DFT results

Crystal, Space group, Case, Method, Remark, Result, observed
wurtzite BP, P63mc, -, LDA, without LO-TO splitting, highest-frequency Γ mode without LO–TO splitting 814 1/cm, "BP (zinc blende, F-43m): highest zone-centre phonon = 794 cm⁻¹ (300 K, Raman scattering)"
HfPtSi, F-43m, +1.2% biaxial strain in the (001) plane, AM05+SOC, -, harmonic mean of the directional hole effective masses 0.409 m₀; total energy per atom referenced to zero strain 3.729 meV atom⁻¹; average of the two in-plane principal stresses (tension taken as positive) 2.767 GPa, -